DFT results

## zinc-blende mercuric selenide
LDA results
volume per atom: 28 Å³ per atom
observed: volume 27.98 Å³/atom (diffraction)

## Ge3Se4O2 (space group P1), -2.4% biaxial strain in the (010) plane
LDA results
volume per atom: 21 Å³ per atom

## Ba2SrMgS4 (space group P2/m)
r²SCAN results
volume per atom: 28 Å³ per atom

## tetragonal Ni2CuTi (space group #139)
PET-OMat-S (machine-learned potential) results
volume per atom: 12 Å³ per atom

## W2SeSTe2 (space group P1)
r2SCAN+D3(BJ) results
volume per atom: 23 Å³ per atom

## rhombohedral Ba2TlIO6 (space group #148)
MACE-MPA-0 (machine-learned potential) results
volume per atom: 18 Å³ per atom

## tetragonal AgZn2InO4 (space group #121)
r2SCAN+D4 results
volume per atom: 14 Å³ per atom

## YTiPO (space group P4/nmm)
r²SCAN results
volume per atom: 17 Å³ per atom